DFT results

## Rb2Cd2TeO6 [C2/m]
DFT-r2SCAN results
optical dielectric constant calculated with r2SCAN: 3.28

## NaAsSeS [Cc, #9]
r2SCAN+rVV10 results
atomic volume: 24.2 Å^3/atom

## K2Na2BeP2 [R-3m]
r2SCAN+rVV10 results
atomic volume: 27.3 Å^3/atom

## Rb2(CO2)2(C2O4) [C2/m]
DFT-HSE06 results
magnetic moment: 0.00 μB per atom

## CaLiSb [Pnma, #62]
r2SCAN+rVV10 results
m_e*: 0.48 m0

## Al2IrMg [P4_2/mnm, #136]
DFT-r2SCAN results
degree of current spin polarization (negative when minority-spin dominated): 0.0 %
lowest plasma frequency ω_p along any direction: 1.58 eV
largest principal plasma frequency: 1.76 eV
ρλ product: 74.4 10⁻¹⁶ Ω m²
(ρλ)_min (best transport axis): 63.2 10⁻¹⁶ Ω m²
ρ × λ (worst-case axis): 81.6 10⁻¹⁶ Ω m²

## PbIn2S4 [Pnma]
G0W0 with spin-orbit coupling results
calculated band gap: 2.15 eV

## BiTlO2 [P2, #3]
HSE06 with spin-orbit coupling results
HSE06 band-gap energy (SOC included): 1.40 eV
HSE06 spin-splitting energy ΔE at the VBM: 7 meV
conduction-band-edge spin splitting calculated with HSE06: 318 meV
HSE06 conduction-band-edge Rashba constant: 1.25 eV Å
HSE06 single-axis weight of the spin polarisation at the bottom of the conduction band: 60 %
overall single-axis fraction of the CBM spin texture (HSE06): 60 %

## AlGaPt [P4/nmm, #129]
DFT-r2SCAN results
flat-surface solar absorptance: 21 %
localised surface plasmon Q factor (−ε_1/ε_2) for 633 nm light: 2.87
reflectance at 633 nm: 86 %
visible light transmission (VLT) at 10 nm film thickness: 50 %
polarization-dependent reflectance difference (633 nm): 2 points
⟨ε_2^inter⟩ (λ = 800–2500 nm): 30.8

## InI [Fm-3m, #225]
r2SCAN+rVV10 results
atomic volume: 40.7 Å^3/atom
measured: InI (Cmcm): volume = 37.35 Å³/atom (diffraction)

## NbYB4 [P6/mmm, #191]
DFT-r2SCAN results
electrical resistivity at 300 K: 8.5 uOhm cm

## AgYO2 [R-3m, #166]
DFT-r2SCAN results
calculated density: 5.76 g cm⁻³
ΔE vs. competing phases: -6 meV per atom
cohesive energy (E_coh): 5.65 eV per atom